Simulation summary

SrZn<sub>2</sub>N<sub>2</sub> (#10), +1.6% axial strain along [100] at fixed cross-section | DFT-PBEsol | computed E<sub>gap</sub>: 0.00 eV; vs experiment: unstrained SrZn2N2 (P-3m1): band gap 1.6 eV (powder)
ZrPt<sub>3</sub>Si<sub>3</sub>Ge (#6), +1% biaxial strain parallel to (001) | vdW-DF-cx | computed E<sub>gap</sub>: 0.00 eV
HfSSe (#156), (0001) biaxial strain, ε<sub>∥</sub> = +1%, ε<sub>⊥</sub> = 0 | GW (G₀W₀@LDA) | computed E<sub>gap</sub>: 1.30 eV
BaFCl (#216) | DFT-PBE | computed E<sub>gap</sub>: 5.70 eV
TaNbO5 (Pm), +2% uniaxial strain along [001], other dimensions held | HSEsol | computed E<sub>gap</sub>: 3.45 eV
ReMo2S3Se3, 2D sheet, +2% equibiaxial in-plane strain | DFT-PBE | computed E<sub>gap</sub>: 0.00 eV
MgCd<sub>2</sub>Zn<sub>3</sub>Se<sub>6</sub> (#157), +2.4% axial strain along [1-100] at fixed cross-section | DFT-PBEsol | computed E<sub>gap</sub>: 1.04 eV
half-Heusler TiNiSi | DFT-HSE06 | computed E<sub>gap</sub>: 1.06 eV
ordered Cd<sub>0.5</sub>Zn<sub>0.5</sub>S (#160), shear strain of +2.25% between the [11-20] and [1-100] directions | HSE06@PBE | computed E<sub>gap</sub>: 2.17 eV
ordered K<sub>0.5</sub>Li<sub>0.5</sub>NbO<sub>3</sub> (#146), (0001) biaxial strain, ε<sub>∥</sub> = -3%, ε<sub>⊥</sub> = 0 | DFT-PBE | computed E<sub>gap</sub>: 4.10 eV
dicesium telluride (#194) | HSE06@PBE | computed E<sub>gap</sub>: 2.40 eV; vs experiment: Cs2Te (Pnma): band gap 3.2 eV (p-type)
YVO<sub>3</sub> (#74), under uniaxial strain of +2% in the [010] direction | DFT-PBE | computed E<sub>gap</sub>: 0.00 eV; vs experiment: unstrained YVO3 (perovskite, Pnma): band gap 1.7 eV (single crystal, RIXS at O K edge)
Li<sub>5</sub>NbO<sub>5</sub> (#12) | HSE06@PBE | computed E<sub>gap</sub>: 5.04 eV
Al<sub>3</sub>PAs<sub>2</sub> (#119) | DFT-HSE06 | computed E<sub>gap</sub>: 2.17 eV
ThSbS (P4/nmm) | r²SCAN+SOC | computed E<sub>gap</sub>: 0.00 eV
Pb<sub>2</sub>SnTiO<sub>6</sub> (#160) | DFT-HSE06 (remark: doubtful: the step to a band edge, which was taken from another method's bands, may not hold here) | computed E<sub>gap</sub>: 4.10 eV